Calculated properties

- A15 Cr3Pt (Pm-3n): PBEsol heat of formation -0.03 eV/atom
- Bi2 In1 Te4 (R-3m), R-3m order with 20% unlike pairs: r²SCAN+D3(BJ) heat of formation -0.26 eV/atom
- Cu1 Pb1 Sc1 (P63mc): HSE12 DOS within ~0.2 eV of EF 0.121 states/eV per atom
- silica (P212121): MACE-MPA-0 (machine-learned potential) cell volume per atom 15.5 Å³/atom; vs measured: volume 15.57 Å³/atom (diffraction)
- Hg1 Mg4 S5 (R-3m): MACE-MPA-0 (machine-learned potential) wavenumber of the lowest-lying optical phonon at the Brillouin zone centre (negative if imaginary) -39.89 cm-1
- RbMgInTe2 (Cmme): HSE06 (remark: doubtful: it includes the strain energy of another functional's geometry) heat of formation -0.73 eV/atom
- C4H6Cl10Ge4 (P-1): LDA calculated Eg (direct) 3.908 eV
- TiIr (P4/mmm), +0.8% uniaxial strain along [110]: r²SCAN+rVV10 calculated band-gap energy 0.00 eV; vs measured: unstrained TiIr (phase not stated): band gap 0 eV (a metal, no gap)
- Ir7 Zr1 (Fm-3m), +2% uniaxial strain along [110]: LAK DOS within ~0.2 eV of EF 0.688 states/eV per atom
- MgCuGaTe3 (Cm): PBEsol Debye temperature derived from elastic moduli 205.5 K
- C4H5N3O2 (P1), -2% uniaxial strain along [010]: HSE06+D3 (remark: doubtful) CBM effective mass 2.51 m_e
- Cl6 Ni1 Pb1 (R-3): revPBE0 calculated Eg (direct) 2.172 eV
- Co1 Fe1 Ni1 (P3m1), on the lattice of RuCoNi: LDA magnetization M 1.58 Bohr magnetons per atom; vs measured: unstrained Fe0.333Co0.333Ni0.333 (alloy, Fm-3m): saturation moment per atom 1.702 μB (5 K, SQUID magnetometry)
- Fe2 Mg1 Mn1 N1 (P4/mmm), +2% biaxial strain in the (001) plane, other dimensions held: HSE06 DOS within ~0.2 eV of EF 0.272 states/eV per atom, spin polarization around the Fermi energy -62.70 %, max. atomic spin moment ms 3.129 μB
- La3NbSb5 (P63/mcm): EV93 (remark: doubtful) DOS within ~0.4 eV of EF 0.609 states/eV per atom
- Br6 Cr1 Na3 (P-31c), on the lattice of Na3CrCl6: PBEsol magnetization M 0.30 Bohr magnetons per atom
- KRhSe2 (R-3m), +2% uniaxial strain along [0001]: MVS calculated band-gap energy 1.10 eV
- Cd1 F6 V1 (Fm-3m), spins alternating (111) planes: PBEsol volumetric mass density 3.468 g/cm3, average nearest-neighbor distance 1.887 Å
- Y4Ga3Sn (Pmm2): PET-OMat-S (machine-learned potential) cell volume per atom 25.1 Å³/atom
- Al2 Ga3 P4 Sb1 (Imm2), +4.5% biaxial strain in the (001) plane, other dimensions held: GFN1-xTB (tight binding) strain energy Es 39.52 meV atom⁻¹, average of the two in-plane principal stresses (tension taken as positive) 5.541 GPa
- monoclinic ScOF (P21/c), -1% biaxial strain in the (001) plane: r2SCAN length of lattice vector a 5.131 Å, cell parameter along the b axis 5.107 Å, lattice parameter c 5.280 Å, volumetric mass density 3.888 g/cm3, average nearest-neighbor distance 2.083 Å, shortest bond length from F to its first coordination sphere 2.123 Å; vs measured: ScOF (P21/c): a = 5.167, b = 5.147, c = 5.248 Å (experimental cell quoted from Mater. Res. Bull. 14, on the paper's own axes)
- Al6 Co4 Ni1 Rh1 (Imm2), -1% uniaxial strain along [001]: HSE12s magnetization M 0.44 Bohr magnetons per atom
- C3 Ta2 Zr2 (C2/m), at 3 GPa: SevenNet-0 (machine-learned potential) cell volume per atom 13.5 Å³/atom
- Mo5 Nb1 Ta6 (Immm): vdW-DF3-opt1 calculated band-gap energy 0.00 eV
- Fe (Fm-3m), +1.5% uniaxial strain along [111]: rMS-RPBEl calculated band-gap energy 0.00 eV; vs measured: unstrained Fe (phase not stated): band gap 0 eV (a metal, no gap)
- VMn2 (Fd-3m): r2SCAN DOS within ~0.2 eV of EF 1.564 states/eV per atom
- Co1 Fe2 Mn1 (I4/mmm): r2SCAN (remark: doubtful: it includes the strain energy of another functional's geometry) heat of formation 0.26 eV/atom
- C2 Cr1 Mo1 (P-6m2): MACE-MPA-0 (machine-learned potential) heat of formation 0.02 eV/atom
- Al2 B3 In3 P8 (P222): MS-B86bl calculated band-gap energy 0.82 eV
- Pd2 Si2 Ti1 W1 (P21/m): PBEsol heat of formation -0.61 eV/atom
- TaNbCo2Ag4 (P-4m2): PBEsol cell volume per atom 14.9 Å³/atom
- VTe2 (P-6m2), on the lattice of MoTe2: HSE06 calculated band-gap energy 0.65 eV